Computed values

SevenNet-l3i5 (machine-learned potential) run on Ca4O9Ta2 (space group P6_3/m) finished: cell volume per atom = 14.3 Å³ per atom
PET-OMat-S (machine-learned potential) run on AgCdCuSe4Si (space group I-4) finished: elastic tensor component C44 = 25.95 GPa, ν (Hill average) = 0.337, longitudinal wave speed c_L in a polycrystal = 3.906 km s⁻¹, transverse sound velocity v_t of the polycrystalline aggregate = 1.936 km s⁻¹, elastic Debye temperature θ_D = 222.2 K
TPSSh run on AlAs2B (space group P-4m2), uniaxial strain ε = -1.6% along [001] finished: calculated electronic band gap = 1.25 eV
GGA-PBEsol run on LaPtAs (space group I41md), +3% biaxial strain in the (110) plane, other dimensions held finished: lowest ω_opt(Γ) (< 0 if imaginary) = 39.18 cm^-1
PET-OMat-S (machine-learned potential) run on Ag2HgSe3SiTe (space group Cm), biaxial ε_∥ = -0.75%, (001) plane finished: lowest ω_opt(Γ) (< 0 if imaginary) = 23.65 cm^-1
r²SCAN run on Ag3CuGe2Se2Te4 (space group P1) finished: formation energy from the elements = -0.12 eV/atom
HSE run on PtTe2 (space group P-3m1), +1.5% [1-100]/[11-20] shear strain finished: calculated electronic band gap = 0.00 eV [observed: PtTe2 (1T monolayer, P-3m1): band gap = 0.51 eV (monolayer, film, scanning tunneling spectroscopy)]
Stillinger-Weber (force field) run on ordered HgSe0.5Te0.5 (space group P3m1), uniaxial strain ε = +2.25% along [1-100] finished: lowest ω_opt(Γ) (< 0 if imaginary) = 27.68 cm^-1